Relaxed structures from a DFT study of vanadium (V, which isn't a vacancy) on Ce's site in CeO2 (Fm-3m)

They can include metastable forms and reference structures, such as a clean host or a free molecule. Learned potentials proposed many of the starting structures, and made any amorphous part.

A periodic cell (Ce19O40V, net moment 1 μB), relaxed in DD-RSH-CAM:
60
Lattice="-2.7188 5.4377 8.1565 8.1565 5.4377 2.7188 -8.1565 5.4377 -2.7188" pbc="T T T"
O -7.142 6.418 -1.729
O -4.254 6.882 -1.295
Ce -2.761 8.113 -0.079
Ce -5.424 5.353 0.048
Ce -2.713 2.743 0.055
O -0.982 9.902 1.012
O 1.37 3.912 1.238
O -4.132 3.997 1.289
O -6.693 6.8 1.288
O -1.301 7.084 1.274
O 4.014 4.168 1.385
O -1.417 4.348 1.351
O 1.41 6.598 1.383
O -3.879 9.43 1.365
O -4.044 6.721 1.458
O 1.656 9.206 1.636
Ce -0.047 2.739 2.746
Ce 2.738 5.388 2.724
Ce -2.724 5.477 2.747
Ce -5.433 8.143 2.72
Ce 0.059 8.138 2.707
Ce -2.755 10.961 2.711
O -1.427 9.431 3.886
O -1.385 6.725 3.958
O -4.019 12.313 4.043
O 1.515 4.164 4.121
O 3.895 6.707 4.068
O 1.256 6.863 4.112
O -6.977 9.437 4.076
O -4.189 9.592 4.061
O -4.09 6.87 4.248
O 1.322 9.569 4.201
O -1.372 12.111 4.212
O -1.368 4.068 4.326
O 6.43 7.072 4.303
O -9.854 9.912 4.446
Ce 0.01 5.515 5.434
Ce 2.702 8.142 5.434
Ce -2.636 8.204 5.37
Ce -5.46 10.822 5.417
Ce 0.026 10.933 5.418
Ce -2.768 13.573 5.436
O -1.092 7.135 6.506
O 4.071 9.601 6.671
O -1.355 9.761 6.703
O 1.374 12.162 6.735
O 1.474 6.713 6.823
O -4.005 9.23 6.808
O -6.681 9.61 6.779
O -4.133 11.986 6.773
O 1.382 9.448 6.877
O -1.389 12.517 6.88
O -3.731 6.388 7.132
Ce -0.006 8.198 8.095
Ce 2.727 10.789 8.141
V -2.715 5.441 8.155
Ce -2.707 10.881 8.152
Ce 0.056 13.562 8.242
O 3.819 9.181 9.247
O 1.524 12.309 9.469

A periodic cell (Ce19O40V, net moment 1 μB), relaxed in HSE06:
60
Lattice="-2.7188 5.4377 8.1565 8.1565 5.4377 2.7188 -8.1565 5.4377 -2.7188" pbc="T T T"
O -4.236 4.044 -1.344
O -6.519 7.108 -1.117
Ce -2.777 2.769 -0.068
V -0.001 0.002 0.002
Ce 0.001 5.44 0.001
Ce -5.425 5.524 0.02
Ce -2.707 8.145 0.077
O 1.035 9.898 0.986
O -1.307 3.829 1.287
O -4.096 6.871 1.322
O 1.286 7.048 1.304
O -4.034 4.194 1.377
O 1.419 4.296 1.372
O -1.37 6.58 1.424
O 3.957 6.754 1.355
O -4.176 9.586 1.357
O -6.799 6.732 1.457
O -1.602 9.208 1.643
Ce 0.071 2.733 2.705
Ce -2.731 5.39 2.75
Ce 2.744 5.485 2.731
Ce -5.437 8.158 2.72
Ce -2.74 10.794 2.736
Ce -0.072 8.107 2.778
O 7.169 6.419 3.757
O -9.274 9.205 3.801
O 1.322 9.497 3.864
O -1.366 12.272 3.921
O -1.349 4.123 3.958
O -4.078 6.73 3.986
O 1.364 6.685 4.026
O 1.317 4.005 4.098
O 4.283 6.818 4.05
O -4.038 9.44 4.064
O -6.702 9.584 4.085
O -4.083 12.122 4.136
O -1.353 6.833 4.237
O -1.371 9.563 4.202
Ce 0.015 5.356 5.426
Ce 2.72 8.161 5.44
Ce 0.01 10.831 5.413
Ce -5.463 10.923 5.428
Ce -2.648 13.542 5.383
Ce -2.789 8.169 5.455
O -4.358 7.108 6.56
O -1.348 12.019 6.738
O 1.153 6.819 6.829
O 1.314 9.632 6.782
O -4.139 9.732 6.788
O -6.679 12.189 6.805
O 1.375 12.313 6.84
O -1.413 9.267 6.872
O -4.008 12.486 6.858
O 4.114 9.497 7.019
O -1.732 6.416 7.121
Ce 2.701 10.961 8.144
Ce -0.013 13.582 8.087
Ce 0.055 8.208 8.227
O 1.514 9.478 9.505
O 4.4 9.898 9.892

A periodic cell (Ce19O40V, net moment 1 μB), relaxed in DD-RSH-CAM with forces of up to 0.12 eV/Å left:
60
Lattice="-2.7188 5.4377 8.1565 8.1565 5.4377 2.7188 -8.1565 5.4377 -2.7188" pbc="T T T"
O -4.138 3.937 -1.38
O -6.562 7.226 -1.151
Ce -2.755 2.738 -0.072
Ce -5.461 5.482 -0.014
Ce -2.71 8.124 0.062
O 0.986 9.918 0.956
O -1.32 3.806 1.274
O -4.045 6.923 1.346
O 1.31 7.12 1.341
O -4.192 9.61 1.347
O 1.418 4.379 1.364
O -1.349 6.547 1.415
O 3.985 6.686 1.378
O -4.07 4.097 1.502
O -6.879 6.757 1.515
O -1.625 9.177 1.646
Ce 0.057 2.75 2.709
Ce -2.747 5.382 2.731
Ce 2.747 5.489 2.74
Ce -5.431 8.141 2.703
Ce -2.75 10.785 2.722
Ce -0.088 8.107 2.792
O 7.13 6.397 3.729
O -9.242 9.169 3.787
O -1.444 12.318 3.903
O -1.374 4.18 3.969
O -4.053 6.683 3.99
O -4.014 9.42 4.044
O 1.309 9.363 4.005
O 1.296 4.009 4.095
O 1.459 6.693 4.098
O 4.242 6.861 4.087
O -6.685 9.613 4.065
O -4.185 12.143 4.064
O -1.301 6.883 4.242
O -1.371 9.621 4.187
Ce 0.03 5.348 5.432
Ce 2.712 8.145 5.449
Ce -2.771 8.187 5.449
Ce 0.026 10.812 5.422
Ce -5.457 10.909 5.422
Ce -2.632 13.553 5.383
O -4.34 7.125 6.546
O 1.396 9.605 6.734
O -6.641 12.189 6.727
O 1.176 6.881 6.767
O -4.089 9.758 6.767
O -1.318 11.987 6.757
O -3.972 12.508 6.842
O -1.371 9.235 6.856
O 1.413 12.312 6.882
O 4.071 9.417 6.992
O -1.73 6.39 7.104
V -2.739 5.447 8.133
Ce 2.728 10.952 8.15
Ce 0.023 13.557 8.088
Ce 0.073 8.209 8.24
Ce -2.709 10.878 8.153
O 1.524 9.448 9.486
O 4.4 9.91 9.854

A periodic cell (Ce19O40V, charge +2, atomic moments summing to 0.9 μB), relaxed in r2SCAN:
60
Lattice="-2.7188 5.4377 8.1565 8.1565 5.4377 2.7188 -8.1565 5.4377 -2.7188" pbc="T T T"
O -7.174 6.449 -1.683
O -4.227 6.808 -1.35
Ce -2.767 8.111 -0.075
Ce -2.731 2.758 0.008
Ce -5.44 5.369 0.015
Ce -0.005 5.436 -0.002
O -1.034 9.871 1.029
O -6.799 6.842 1.245
O -4.086 4.06 1.316
O 1.404 6.646 1.347
O -1.344 6.959 1.316
O 1.324 3.912 1.354
O 3.994 4.099 1.355
O -1.376 4.174 1.418
O -4.09 6.768 1.409
O -3.955 9.484 1.362
O 1.578 9.275 1.553
Ce 2.753 5.409 2.72
Ce -2.72 5.482 2.735
Ce -5.435 8.149 2.727
Ce 0.076 8.144 2.702
Ce -2.754 10.89 2.747
Ce -0.012 2.799 2.797
O -1.338 6.794 3.995
O -1.376 9.514 3.953
O 1.422 4.12 4.091
O 1.374 6.826 4.068
O 4.086 6.783 4.085
O -6.918 9.486 4.074
O -4.122 9.533 4.066
O 1.344 9.56 4.147
O -4.065 12.242 4.081
O -1.384 12.248 4.098
O -1.326 4.085 4.213
O -4.07 6.822 4.212
O 6.702 6.957 4.22
O -9.848 9.85 4.398
Ce 0.017 5.516 5.438
Ce -2.644 8.185 5.398
Ce 2.728 8.162 5.434
Ce -5.462 10.843 5.423
Ce 0.002 10.926 5.412
Ce -2.786 13.588 5.441
O -1.178 7.03 6.591
O 4.098 9.545 6.715
O 1.371 12.204 6.747
O 1.422 6.772 6.8
O -4.043 9.338 6.808
O -6.719 9.536 6.788
O 1.362 9.497 6.815
O -1.357 9.666 6.752
O -4.128 12.079 6.798
O -1.373 12.402 6.807
O -3.765 6.442 7.159
Ce -0.011 8.174 8.083
Ce 2.711 10.799 8.139
V -2.717 16.289 8.143
Ce 0.031 13.562 8.204
O 3.85 9.268 9.312
O 1.482 12.253 9.498
